GaAl4As5 (I-4) | GFN1-xTB (tight binding) | GH: 28.27 GPa | VRH Young's modulus: 73.99 GPa | Poisson's ratio from the Hill-averaged bulk and shear moduli: 0.309 | empirical-model Hv: 4.268 GPa | polycrystalline P-wave velocity: 4.967 km/s | polycrystalline transverse sound velocity: 2.612 km/s
orthorhombic ZnCuRhMg (Pmmm) | mBEEF | density of states within about 0.2 eV of the Fermi energy: 0.262 states/eV per atom | avg. Fermi velocity vF: 7.057 10⁵ m/s
NiAgCu2 (P4mm) | MACE-MPA-0 (machine-learned potential) | C44: 71.11 GPa | Poisson's ratio from the Hill-averaged bulk and shear moduli: 0.338 | polycrystalline P-wave velocity: 4.493 km/s | polycrystalline transverse sound velocity: 2.224 km/s | elastic Debye temperature θD: 314.0 K
orthorhombic perovskite magnesium titanate | rigid-ion Morse (force field) | mean atomic volume: 10 Å³/atom; vs experiment: MgTiO3 (R-3): volume 10.25 Å³/atom (diffraction)
inverse Heusler GaFeMn2 (F-43m), (001)-plane biaxial strain: -1% | HSE06 | density of states within about 0.2 eV of the Fermi energy: 0.369 states/eV per atom | spin polarization P close to the Fermi level: -40.78 % | maximum site-projected spin moment: 4.340 Bohr magnetons
trigonal Sn3WS3Se5 (P3m1) | LDA | mean atomic volume: 22 Å³/atom
orthorhombic germanium telluride (Cmcm) | r2SCAN+rVV10 | ρ: 5.385 g/cm^3 | average nearest-neighbor distance ⟨dNN⟩: 2.559 Å | lattice constant a: 3.941 Å | unit-cell parameter c: 4.253 Å | average nearest-neighbor distance at the 4-coordinate Ge site: 2.559 Å; vs experiment: GeTe (rhombohedral, low-temperature, R3m): density 6.2 g/cm³ (experimental density)
cubic InTi3O (Pm-3m) | r2SCAN | total magnetic moment per atom: 0.6 μB/atom
orthorhombic ZnGa2In (Pmmm) | SevenNet-l3i5 (machine-learned potential) (remark: doubtful: it relaxed to a cell whose proportions differ from the given one's by over 8%) | mean atomic volume: 20 Å³/atom
hexagonal PbSnPt2 (P-6m2) | r2SCAN | density of states within about 0.4 eV of the Fermi energy: 0.405 states/eV per atom | maximum zone-centre phonon frequency ω_max of the modelled cell: 176.7 cm^-1 | excess enthalpy over a mechanical mixture of P63/mmc PtSn and P63/mmc PtPb: 15.29 meV atom⁻¹
Cd2HfO4 (C2/m) | SevenNet-l3i5+D3(BJ) (machine-learned potential) | GH: 31.93 GPa | VRH Young's modulus: 85.62 GPa | Poisson's ratio from the Hill-averaged bulk and shear moduli: 0.341 | polycrystalline P-wave velocity: 4.027 km/s | polycrystalline transverse sound velocity: 1.980 km/s | elastic Debye temperature θD: 277.2 K
Hf4NbVC6 (C2/m) | PET-OMat-S (machine-learned potential) | mean atomic volume: 12 Å³/atom